crystal & space group & system & theory & remark & result & experiment \\
\hline
La3OsI3 & I4132, no. 214 & - & r²SCAN+rVV10 & - & cell volume per atom 35 Å³ per atom & - \\
Li6PdBr6Cl2 & Fm-3m, no. 225 & - & r²SCAN & - & magnetic moment 0.0 μ_B/atom & - \\
USbTe & P4/nmm, no. 129 & - & r²SCAN & the magnetic order is undecided & largest atom-resolved magnetic moment 2.63 Bohr magnetons; μ_0M_s 0.36 T; absolute DOS spin polarization at EF 79 %; lowest energy among non-FM spin configurations, referenced to FM 2 meV per magnetic atom & ordered moment = 1.93 μB (tetragonal P4/nmm, single crystal, for U, magnetization), saturation moment per atom = 0.6433 μB (2 K, vibrating-sample magnetometry) \\
MnTaO4 & P2/c, no. 13 & - & PBE & - & largest atom-resolved magnetic moment 3.12 Bohr magnetons; μ_0M_s 0.00 T; lowest energy among non-FM spin configurations, referenced to FM -17 meV per magnetic atom & - \\
boron phosphate & Cc, no. 9 & - & HSE06 & - & magnetic moment 0.0 μ_B/atom & - \\
Ti3W15In2 & P4/mmm, no. 123 & non-spin-polarized & r²SCAN & - & G-modulus 119 GPa; Young's modulus 302 GPa & - \\
Tm3Au4 & R-3, no. 148 & - & PBE & - & crystallographic density Dx 14.08 g/cm³; signed distance to the hull of all other phases (positive above) 14 meV/atom; electronic DOS g(EF) 0.49 per eV per atom & - \\
BiPt3Se5 & R3, no. 146 & - & r²SCAN & - & E_f -0.4 eV atom⁻¹ & - \\